First-principles data

compound	space group	system	theory	remark	result	measured
CrAl3	I4/mmm	-	AM05	not the ground state	magnetic moment 0.2 μB/atom	-
SiGe	Imm2	-2.4% biaxial strain in the (001) plane, other dimensions held	r2SCAN	-	mean NN distance 2.339 Å; d_min(Ge–first shell) 2.343 Å; maximum distance from Ge to its first-shell neighbors 2.445 Å	-
cubic ordered Cd2Si0.5Ge0.5O4	F-43m	-	PBEsol	-	ΔE_f -1.6 eV atom⁻¹	-
BaSrCa2Sn2	Pmn21	-	PBEsol	without LO-TO splitting	highest Γ-point phonon frequency 179 cm^-1	-
orthorhombic ordered WIn0.5Ga0.5O4	Imm2	under an applied pressure of 1.5 GPa	r2SCAN	-	lowest ω_opt(Γ) (< 0 if imaginary) 88.34 cm^-1	-
rhombohedral ordered In0.5Al0.5P	R3m	+1% isotropic strain within the (11-20) plane	PBEsol	-	energy difference ΔE with respect to the unstrained lattice 2.116 meV per atom; average of the two in-plane principal stresses (tension taken as positive) 1.476 GPa	-
rhombohedral barium tin telluride BaSnTe2	R-3m	-	PBEsol	-	volume per atom 37 Å^3/atom	-
tetragonal intermetallic PtPd	I41/amd	-	r2SCAN	-	ΔE_f 0.0 eV atom⁻¹	-
cubic intermetallic MgYAuGa	F-43m	uniaxial strain ε = -1% along [110]	LDA	doubtful	D(E) averaged from about 0.2 eV below to about 0.2 eV above E_F 0.325 states/eV per atom; average v_F 8.366 10⁵ m/s	-
tetragonal europium manganese cobalt phosphide EuMnCoP2	I-4m2	-	MACE-MPA-0 (machine-learned potential)	without LO-TO splitting	highest Γ-point phonon frequency 369 cm^-1	-
trigonal GeS	P3m1	-	HSE06	-	theoretical smallest valence-to-conduction band gap at the same k-point 1.792 eV	GeS (Pnma): smallest direct gap = 1.7 eV (single crystal, 20 K, photoreflectance)
Cu2CdGeSe3S	P1	-	r2SCAN	-	ρ 5.410 g/cm³; mean NN distance 2.358 Å; lattice constant a 5.610 Å; b-axis length 5.627 Å; unit-cell parameter c 6.879 Å; average bond length from Se to its 4 closest atoms 2.476 Å	-
monoclinic Lu4O4H3F	Pm	-	PBEsol	-	static dielectric constant 14	-
Sc2ZnAl	P4/mmm	-	r2SCAN+D3(BJ)	-	ΔE_f -0.5 eV atom⁻¹	-
orthorhombic intermetallic PdSnBi2	Cmmm	with the lattice vectors of PdSnSb2	LDA	without LO-TO splitting	highest Γ-point phonon frequency 200 cm^-1	-
orthorhombic RhCoIr2Ba2B4	C222	-	r2SCAN	-	D(E) averaged from about 0.2 eV below to about 0.2 eV above E_F 0.245 states/eV per atom	-
trigonal BiSCl	P3m1	-	PET-MAD-S 1.6+D3(BJ) (machine-learned potential)	without LO-TO splitting	highest Γ-point phonon frequency 266 cm^-1	-
hcp Ag	P63/mmc	-	r2SCAN	-	lowest ω_opt(Γ) (< 0 if imaginary) 64.00 cm^-1	-
cubic lutetium tin carbide Lu3SnC	Pm-3m	-	PBEsol+SOC	-	D(E) averaged from about 0.2 eV below to about 0.2 eV above E_F 0.407 states/eV per atom	-
orthorhombic Sn2CdPbTe3Se	Pmmm	-	PBEsol	doubtful: the cell and its end members may not have kept one structure	energy relative to the composition-weighted average of PbCdSn2Se4 and PbCdSn2Te4 in their Pmmm forms 13.28 meV per atom	-
BaPtTeO6	P312	-	evGW@r2SCAN	-	theoretical band gap 5.1 eV	-
orthorhombic titanium niobium vanadium nitride TiNb2VN4	Pmm2	-	r2SCAN+SOC	-	D(E) averaged from about 0.2 eV below to about 0.2 eV above E_F 0.422 states/eV per atom	-
monoclinic Na2K2SiO4	C2/m	-	PBEsol	doubtful	hole effective mass m_h* harmonically averaged over directions 0.839 mₑ	-
Sr3CaBr8	I4/mmm	-1.5% uniaxial strain along [001]	r2SCAN+rVV10	-	energy difference ΔE with respect to the unstrained lattice 1.519 meV per atom; axial stress under uniaxial loading (tensile positive) -1.019 GPa	-
tetragonal ordered In0.25Ga0.75N	P-4m2	-	r2SCAN	without LO-TO splitting	highest Γ-point phonon frequency 684 cm^-1	-
tetragonal intermetallic CrRh4	I4/m	uniaxial strain ε = +0.5% along [100]	PBEsol	without LO-TO splitting	highest Γ-point phonon frequency 232 cm^-1	-
cubic ordered Sr0.75Ca0.25O	Pm-3m	uniaxial strain ε = +1% along [001]	HSE06+BSE	-	refractive index at λ = 589 nm from the Bethe–Salpeter equation 2.042	-
rhombohedral lead tin selenide Pb3SnSe4	R-3m	-	r2SCAN	-	lattice constant a 4.340 Å; unit-cell parameter c 42.56 Å; ρ 7.579 g/cm³; mean NN distance 3.061 Å	-
tetragonal intermetallic ScV3Ru4	P4/mmm	-	MACE-MPA-0 (machine-learned potential)	-	bulk modulus B 226 GPa	-
Ti2TaMo3	Cmmm	+2% uniaxial strain along [100], other dimensions held	r2SCAN	-	mean NN distance 2.724 Å; d_min(Ta–first shell) 2.756 Å; maximum distance from Ta to its first-shell neighbors 2.803 Å	-
monoclinic Ti2Hf2CN	Pm	-	PBEsol	-	D(E) averaged from about 0.2 eV below to about 0.2 eV above E_F 0.555 states/eV per atom; Hill-averaged shear modulus G_H 114.3 GPa; modulus of elasticity (Hill average) 287.5 GPa; free-carrier plasma energy averaged over all directions 3.775 eV; ρ_0λ averaged over transport directions 13.43 10⁻¹⁶ Ω m²; ν_VRH 0.258	-
tetragonal Lu2SrS2H4	I4/mmm	-	HSE06	-	lowest ω_opt(Γ) (< 0 if imaginary) 70.48 cm^-1	-